Q: What does MACE-MPA-0 (machine-learned potential) give for MnNi2InN (manganese nickel indium nitride) (space group P4/mmm, no. 123)?
A: The Voigt–Reuss–Hill shear modulus is 63.44 GPa, the polycrystalline Young's modulus (Hill) is 166.5 GPa, the c11 is 217.7 GPa, the c12 is 115.5 GPa, the c13 is 97.63 GPa and the c33 is 280.5 GPa.

Task: estimate the AM05 result for Al2Si2O7 (space group P21/m).
Answer: CBM effective mass 0.43 m0

Task: estimate the DFT-HSE06 result for wolframite-type TaScO4 (uniaxial [010] strain of +1.2%).
Answer: longest Ta–neighbour distance in the first coordination sphere 2.133 angstrom

Q: What does r2SCAN+rVV10 give for KNi2S2 (potassium nickel sulfide) (space group I4/mmm, no. 139)?
A: The formation energy per atom is -0.76 eV per atom.

Task: estimate the DFT-PBEsol result for CrRh2Sn intermetallic (space group Fm-3m, no. 225).
Answer: atomic volume 15.0 Å³/atom

Q: What does MS2 give for In2NAs (space group R3m, no. 160) (fixed In2NSb cell)?
A: The calculated bandgap is 0.00 eV.

Q: What does DFT-HSE06 give for chalcopyrite ZnGeP2 (space group I-42d) (-1% biaxial strain in the (110) plane)?
A: The atomic volume is 19.8 Å³/atom.
Measurements on unstrained ZnGeP2 (I-42d) find a volume of 20.05 Å³/atom (diffraction).

Q: What does DFT (LDA) give for MnPtNiGa intermetallic (space group F-43m, no. 216) (at a pressure of 12 GPa)?
A: The D(E) averaged from about 0.2 eV below to about 0.2 eV above EF is 0.627 states/eV per atom, the avg. Fermi velocity vF is 4.394 10⁵ m/s, the spin polarisation near the Fermi level is -28.49 % and the largest atomic spin magnetic moment is 3.198 μB.

Q: What does vdW-DF give for Rb2CdSi (rubidium cadmium silicide) (space group Cmcm, no. 63)?
A: The calculated min. direct gap is 0.410 eV.

Q: What does MACE-MPA-0 (machine-learned potential) give for Ag2AuSn intermetallic (space group P4/mmm, no. 123)?
A: The Voigt–Reuss–Hill shear modulus is 11.62 GPa, the polycrystalline Young's modulus (Hill) is 33.12 GPa, the c11 is 87.68 GPa, the c12 is 71.31 GPa, the c13 is 63.46 GPa and the c33 is 90.16 GPa.

Q: What does HSE12s give for B2 CoSi?
A: The atomic volume is 10.5 Å³/atom.

Q: What does r2SCAN+rVV10 give for Pd6CoAl2 (space group Fmmm)?
A: The magnetization M is 0.29 Bohr magnetons per atom.